DFT results

At the HSE06 level, TlGeSbTe3 (P3m1) shows a computed minimum direct energy gap of 0.71 eV.

At the r2SCAN level, α-tellurium dioxide (P41212) shows a DOS effective mass of electrons mde of 2.68 mₑ, a smallest principal value of the conduction-band effective mass tensor of 0.99 mₑ, a m*e along the heaviest axis of 1.33 mₑ, a vertical energy gap from the conduction band edge to the next band up of 1.17 eV, a hole DOS mass of 6.81 mₑ and a lowest hole effective mass in any crystal direction of 2.28 mₑ.

According to r2SCAN, C14 Mg2Ca has a net magnetization of 0.0 μ_B/atom.

At the r2SCAN+rVV10 level, Li2TiN2 (I-42d) shows a mean atomic volume of 10 Å³/atom.

At the r2SCAN level, AlGaP2 (R3m) shows an E_form of -0.6 eV per atom.

According to r2SCAN, KBaSb (F-43m) has a computed bandgap of 1.6 eV.

When AgFeO2 (R-3m) is measured, the volume is 12.39 Å³/atom (diffraction). According to r2SCAN, delafossite silver ferrite (R-3m) has a mean atomic volume of 12 Å³/atom.

According to r2SCAN, of the electrons alone, at long wavelengths, PbBe2P2O8 (P21/c) has a Δn of 0.035 and a refractive index n of 1.740.

Experiment gives Hf2S (P63/mmc) a density of 11 g/cm³ (x-ray). At the r2SCAN level, Hf2S (P63/mmc) shows a mass per unit volume of 11.11 g cm⁻³, an atomisation energy per atom of 6.40 eV per atom and a total DOS at the Fermi energy of 0.37 per eV per atom.

According to r2SCAN+rVV10, InOBr (Pmmn) has a frequency of the lowest-lying optical mode of 50 cm-1, a highest zone-centre vibrational frequency including the LO shift of 631 cm-1 and a summed width of the hyperbolic frequency windows of 304 cm-1.

At the r2SCAN+rVV10 level, LiHgBS3 (Cc) shows an εs of 12.

According to PBEsol, GaSc3S6 (Cmc21) has an E_form of -1.6 eV per atom.

According to r2SCAN+rVV10, NiBaN (P42/mmc) has a spectral width of the hyperbolic region of 0.21 eV, a CIELAB chroma C*ab of 6, a CIE 1976 lightness (L*) of 58, a color coordinate a* of 6, a b* value of 0.00 and a smallest principal value of ħω_p of 0.73 eV.

According to r2SCAN, for the best-conducting or the mean polarisation, LuSi (lutetium monosilicide) (Cmcm) has a lowest plasmon energy for the electric field along the most conductive direction or averaged over directions of 16.05 eV.

At the r2SCAN level, AuMgCuO4 (Imma) shows a mean atomic volume of 13 Å³/atom.

According to r2SCAN+rVV10, AgAlS2 (P3m1) has an E_form of -0.8 eV per atom.

Measurements on ZnIn2Se4 (defect chalcopyrite, I-4) find a density of 5.44 g/cm³. At the r2SCAN+rVV10 level, ZnIn2Se4 (Fd-3m) shows a mass per unit volume of 5.90 g cm⁻³ and an atomisation energy per atom of 3.25 eV per atom.

At the rev-vdW-DF2 level, CdHg2 (I4/mmm) shows a net magnetization of 0.0 μ_B/atom.

According to r2SCAN, CuRuCsAs2 (I-4m2) has an E_form of -0.4 eV per atom.

According to HSE06, CuCsO (Cmcm) has a net magnetization of 0.0 μ_B/atom.

In experiments on CsIO3 (R3m), the volume is 20.37 Å³/atom (296 K, diffraction). At the r2SCAN+rVV10 level, CsIO3 (cesium iodate) (I-43m) shows a mean atomic volume of 20 Å³/atom.

At the PBE+D3 with independent particles and HSE06's gap, at 589 nm level, As3Se4I (R3m) (gap: HSE06, wavelength: 589, thickness: 100) shows a real part of the complex refractive index at 589 nm of 6.53 and a birefringence Δn at 589 nm of 0.624.

According to r2SCAN+rVV10, In2ONCl (R-3m) has an E_form of -1.0 eV per atom.

According to r2SCAN, LaSbO3 (I4mm) has a mass per unit volume of 6.16 g cm⁻³.

At the r2SCAN level, WOBr3 (tungsten oxytribromide) (P42nm) shows a net magnetization of 0.0 μ_B/atom.

According to r2SCAN, CoGa10 (P4/mmm) has a mean atomic volume of 17 Å³/atom.

According to r2SCAN, BaLi2SiS4 (I-42m) has an attenuation length at a wavelength of 30.4 nm from time-dependent DFT of 160.4 nm, an attenuation length at a wavelength of 58.4 nm from time-dependent DFT of 12.7 nm, a reflectance at a wavelength of 30.4 nm from time-dependent density functional theory of 0.28 %, a reflectance at a wavelength of 58.4 nm from time-dependent density functional theory of 9.3 % and an α⁻¹(30.4 nm)/α⁻¹(58.4 nm) of 12.6.

At the r2SCAN level, Yb2Ag7 (Cmcm) shows a computed bandgap of 0.0 eV.

At the r2SCAN level, In2Th3 (P4/mbm) shows an E_form of -0.3 eV per atom.

At the r2SCAN+rVV10 level, LiGe2As3 (Cmc21) shows a mean atomic volume of 23 Å³/atom.

According to r2SCAN+rVV10, Ru2AcAs2 (I4/mmm) has an E_form of -0.8 eV per atom.

In experiments on Al2Th (AlB2 type, P6/mmm), the density is 6.84 g/cm³ (powder, experimental density). At the r2SCAN level, Al2Th (I41/amd) shows a mass per unit volume of 6.71 g cm⁻³, an energy relative to competing phases of -58 meV/atom, an atomisation energy per atom of 4.88 eV per atom and a total DOS at the Fermi energy of 0.10 per eV per atom.